DFT results

Calculations on tetragonal ordered Mg<sub>0.5</sub>Cd<sub>0.5</sub>Te (space group No. 115) with PBE yield a V/N of 35.3 Å³ per atom.

Calculations on monoclinic ordered MoS<sub>0.75</sub>Te<sub>1.25</sub> (space group No. 8) (uniaxial [010] strain of -3.6%) with r2SCAN+rVV10 yield a V/N of 22.6 Å³ per atom.

Calculations on TaWMoRu (space group F-43m) (+3% biaxial strain in the (001) plane) with AM05 yield a V/N of 15.9 Å³ per atom.

Calculations on monoclinic Mo2 S8 Sn1 Zr1 (space group No. 3) with rev-vdW-DF2 yield a V/N of 20.2 Å³ per atom.

Calculations on orthorhombic As1 Co1 P1 Pd1 (space group No. 25) with SevenNet-l3i5 (machine-learned potential) (remark: doubtful: it relaxed to a cell whose proportions differ from the given one's by over 8%) yield a V/N of 14.8 Å³ per atom.

With PBEsol, we obtain for cubic H3 Hg1 Na1 (space group No. 221) a V/N of 12.2 Å³ per atom.

With PBE, we obtain for Re2MoO9 (space group Cmmm) a V/N of 15.1 Å³ per atom.

Calculations on orthorhombic ordered SrHf<sub>0.5</sub>Ti<sub>0.5</sub>O<sub>3</sub> (space group No. 25) with r²SCAN yield a V/N of 13.0 Å³ per atom.

Calculations on orthorhombic tellurium (space group No. 65) with PBE+D3(BJ) yield a V/N of 31.3 Å³ per atom. Experimentally, Te (P3121) has a volume of 33.94 Å³/atom (diffraction).

With LDA, we obtain for monoclinic As3 In5 N2 (space group No. 5) a V/N of 21.8 Å³ per atom.

Calculations on Zr4Cu4HgGe (space group Cmmm) (-1% biaxial strain in the (010) plane) with PBEsol yield a V/N of 16.5 Å³ per atom.

With PBE, we obtain for monoclinic ordered CdSe<sub>0.2</sub>Te<sub>0.8</sub> (space group No. 12) a V/N of 27.9 Å³ per atom.

Calculations on NiAgAl2 (space group R3m) (-3% biaxial strain in the (0001) plane) with PBEsol yield a V/N of 13.9 Å³ per atom.

With MACE-MPA-0 (machine-learned potential), we obtain for SnGe3Si8 (space group P3m1) (+2.4% biaxial strain in the (0001) plane) a V/N of 23.1 Å³ per atom.

Calculations on monoclinic Co1 Mo2 Ni1 Si8 (space group No. 10) (under 12 GPa pressure) with MACE-MPA-0 (machine-learned potential) yield a V/N of 13.2 Å³ per atom.

Calculations on HfZrO4 (space group I41/a) with PBE yield a V/N of 11.4 Å³ per atom.

With PET-MAD-S 1.6 (machine-learned potential), we obtain for orthorhombic germanium dioxide (space group No. 20) a V/N of 16.1 Å³ per atom. In experiments on GeO2 (P42/mnm), the volume is 9.21 Å³/atom (diffraction).

Calculations on tetragonal lanthanum tantalate (space group No. 115) with SevenNet-l3i5+D3(BJ) (machine-learned potential) (remark: doubtful) yield a V/N of 11.3 Å³ per atom. In experiments on LaTaO4 (Cmc21), the volume is 13.70 Å³/atom (diffraction).

Calculations on orthorhombic Cu1 F4 Ni1 (space group No. 65) (uniaxial [100] strain of +3%) with PBE (remark: doubtful) yield a V/N of 11.9 Å³ per atom.

Calculations on cubic Na1 Sb2 (space group No. 227) with PBEsol+D3(BJ) yield a V/N of 28.0 Å³ per atom.

With PBEsol, we obtain for orthorhombic Bi1 Br1 In2 (space group No. 44) (+2.25% (001) biaxial strain) a V/N of 30.7 Å³ per atom.

With PBE, we obtain for Ba3Ti2SnO9 (space group Cmmm) (-1% biaxial strain in the (001) plane) a V/N of 13.5 Å³ per atom.

With rev-vdW-DF2, we obtain for monoclinic ordered Sn<sub>0.5</sub>Ge<sub>0.5</sub>S<sub>0.5</sub>Se<sub>0.5</sub> (space group No. 11) a V/N of 24.1 Å³ per atom.

With PET-OMat-S (machine-learned potential), we obtain for NiCdGa4Bi4 (space group C222) (at 3 GPa) a V/N of 24.1 Å³ per atom.

Calculations on monoclinic ordered Sn<sub>0.5</sub>Ge<sub>0.5</sub>S<sub>0.25</sub>Te<sub>0.75</sub> (space group No. 8) with PBE yield a V/N of 28.8 Å³ per atom.

With revTPSS, we obtain for tetragonal C1 Fe4 Sn1 Ti2 (space group No. 123) a V/N of 11.5 Å³ per atom.

Calculations on beta-TaRu with PBE yield a V/N of 15.9 Å³ per atom. Measurements on TaRu (Pm-3m) find a volume of 16.19 Å³/atom (diffraction).

Calculations on VW4N5 (space group P-6m2) (-2.25% biaxial strain in the (0001) plane) with PET-OMAD-S (machine-learned potential) yield a V/N of 9.5 Å³ per atom.

Calculations on BaSrNb2O6 (space group Fm-3m) with CHGNet 0.3.0 (machine-learned potential) yield a V/N of 14.0 Å³ per atom.

Calculations on monoclinic ruthenium tetroxide (space group No. 15) with PET-OMat-S+D3(BJ) (machine-learned potential) yield a V/N of 15.7 Å³ per atom.

With PET-MAD-S 1.6 (machine-learned potential), we obtain for CsSnI<sub>2</sub>Br perovskite (space group No. 123) (uniaxial [100] strain of +0.75%) a V/N of 45.3 Å³ per atom.

With PBEsol, we obtain for rhombohedral ordered In<sub>0.5</sub>Al<sub>0.5</sub>P<sub>0.25</sub>As<sub>0.75</sub> (space group No. 160) a V/N of 19.8 Å³ per atom.